Simulation summary

Ba2InNbO6 (Amm2, #38); AM05 (remark: doubtful: it includes the strain energy of another functional's geometry); ΔHf -2.7 eV per atom
GeSi4C5 (I-4m2, #119); r2SCAN0; calculated band-gap energy 3.2 eV
GeSi2 (Imm2, #44); PET-OMAD-S (machine-learned potential); minimum optical phonon frequency ω_min at the Γ point (imaginary modes negative) 96.64 1/cm
NbMoS3Se (P3m1, #156); GFN1-xTB (tight binding) (remark: doubtful: it relaxed to a cell whose proportions differ from the given one's by over 8%); density of states within about 0.4 eV of the Fermi energy 0.505 states/eV per atom
Hf3ZrO8 (P-42m), +2% biaxial strain in the (001) plane, other dimensions held; LAK; calculated band-gap energy 4.8 eV
Ti2AlC MAX phase (P63/mmc, #194), at 3 GPa; PET-OMAD-S (machine-learned potential); mean atomic volume 13 A^3/atom
L12 Fe3Ga (Pm-3m); SevenNet-l3i5 (machine-learned potential); minimum optical phonon frequency ω_min at the Γ point (imaginary modes negative) 161.4 1/cm
Cs2SeBr6 (Fm-3m, #225); HSE06@PBE; calculated band-gap energy 2.5 eV
YSc2AlN4 (I4/mmm, #139); PET-OMat-S (machine-learned potential); ΔHf -1.6 eV per atom
BaPb3V4O12 (R-3, #148); PBE+U; mean atomic volume 12 A^3/atom
AsI3, sheet, +0.5% biaxial strain in its plane; PBEsol; average nearest-neighbour interatomic distance 2.847 Å; thickness d from the bottommost to the topmost atom 3.314 Å; shortest bond length from As to its first coordination sphere 2.847 Å; longest As–X distance (X = first-shell neighbor) 2.847 Å
GeF2 (Pnma); rev-vdW-DF2; unit cell dimension a 8.329 Å; unit-cell edge length b 5.313 Å; c lattice constant 4.326 Å; density ρ 3.838 g cm⁻³; average nearest-neighbour interatomic distance 1.904 Å; d_min(Ge–any atom) 1.859 Å [experimental value: GeF2 (orthorhombic, P212121): density = 3.64 g/cm³ (298 K)]
MnS (Cmc21, #36), +0.5% [001] uniaxial strain; PBEsol; longest Mn–X distance (X = first-shell neighbor) 2.332 Å; mean transverse strain ε_trans -0.227 %
Nb4VC5 (R-3m, #166), biaxially strained by +1% in the (11-20) plane; RPBE; calculated band-gap energy 0.0 eV
Mg2Pb (Fm-3m); r2SCAN; mean atomic volume 27 A^3/atom [experimental value: volume = 26.62 Å³/atom (diffraction)]
WTe2, atomically thin sheet, +1.6% in-plane uniaxial strain perpendicular to the shortest lattice vector, other dimensions fixed; r2SCAN+rVV10; ΔE vs. the undeformed cell 2.660 meV/atom; uniaxial membrane stress (negative in compression) 1.477 N/m
CdO, atomically thin sheet; HSE06 (remark: doubtful: the step to a band edge, which was taken from another method's bands, may not hold here); ionization potential (IP) 5.3 eV
Hf3TiS8, atomically thin sheet, biaxial strain ε∥ = -2%; r2SCAN; EA 5.6 eV
Zr4HfO10 (Immm); r2SCAN+D3(BJ) (remark: doubtful: it includes the strain energy of another functional's geometry); ΔHf -3.7 eV per atom
K2SnCl6 (P21/c), +0.8% biaxial strain in the (010) plane; PBEsol; ΔE vs. the undeformed cell 0.111 meV/atom; average in-plane normal stress (+ tensile, − compressive) 0.124 GPa
Ti3Nb2Ru5 (P2/m), +1.6% uniaxial strain along [100]; PBEsol; calculated band-gap energy 0.0 eV
WTi3O8 (C222, #21); SevenNet-0 (machine-learned potential); mean atomic volume 12 A^3/atom
Co3Ni2Si10 (C2/m, #12), -1% [100] uniaxial strain; PET-OMat-S (machine-learned potential); ΔE vs. the undeformed cell 0.702 meV/atom; uniaxial stress σ (positive in tension) -1.775 GPa
SiSn (P63mc, #186), P63mc configuration 1 prior to optimization; PBEsol; density ρ 4.529 g cm⁻³; average nearest-neighbour interatomic distance 2.592 Å; unit cell dimension a 4.236 Å; c lattice constant 20.78 Å; d_min(Sn–any atom) 2.591 Å